Within r2SCAN meta-GGA, hexagonal ReTc3 in P63/mmc is found to have an average volume per atom of 14.3 Å^3/atom.
rhombohedral PbMgF6 in R-3 was studied in r2SCAN+rVV10, where its average volume per atom equals 13.1 Å^3/atom. Measurements on it find a volume of 13.88 Å³/atom (diffraction).
Within r2SCAN+rVV10, rhombohedral Hg7Sb2 in R-3 is found to have an average volume per atom of 26.4 Å^3/atom.
Y2Os in I4/mmm was studied in r2SCAN meta-GGA, where its average volume per atom equals 25.5 Å^3/atom.
Within r2SCAN meta-GGA, C15 YIr2 in Fd-3m is found to have an average volume per atom of 17.9 Å^3/atom. Measurements on it find a volume of 17.75 Å³/atom (diffraction).
monoclinic Sr3MgPt2 in P21/m was studied in r2SCAN+rVV10, where its average volume per atom equals 27.1 Å^3/atom.
Within r2SCAN meta-GGA, hexagonal BaPtC3 in P6/mmm is found to have an average volume per atom of 16.3 Å^3/atom.
rhombohedral GeSe (germanium monoselenide) in R-3m was studied in r2SCAN+rVV10, where its average volume per atom equals 23.7 Å^3/atom. When GeSe (Pnma) is measured, the volume is 22.57 Å³/atom (diffraction).
NaCu2S2 in R-3m was studied in r2SCAN meta-GGA, where its average volume per atom equals 18.0 Å^3/atom.
tetragonal BaS3 (barium trisulfide) in P-421m was studied in r2SCAN+rVV10, where its average volume per atom equals 24.6 Å^3/atom. Experiment gives BaS3 (P21212) a volume of 24.16 Å³/atom (diffraction).
Within rev-vdW-DF2, rhombohedral In2Se2S in R3m is found to have an average volume per atom of 26.4 Å^3/atom.
orthorhombic InSn8 in Ima2 (without spin polarization) was studied in r2SCAN+rVV10, where its average volume per atom equals 37.8 Å^3/atom.
Within r2SCAN meta-GGA, YBiI6 in P-31m is found to have an average volume per atom of 48.1 Å^3/atom.
orthorhombic Ta3O7F in Cmmm was studied in r2SCAN+rVV10, where its average volume per atom equals 12.0 Å^3/atom.
orthorhombic BaW2P2 in Amm2 was studied in r2SCAN meta-GGA, where its average volume per atom equals 24.8 Å^3/atom.
Within r2SCAN+rVV10, orthorhombic YSCl in Pmmn is found to have an average volume per atom of 26.5 Å^3/atom.